With r²SCAN-L, we obtain for GaAs a volume per atom of 23.1 A^3/atom. When it is measured, the volume is 22.59 Å³/atom (diffraction).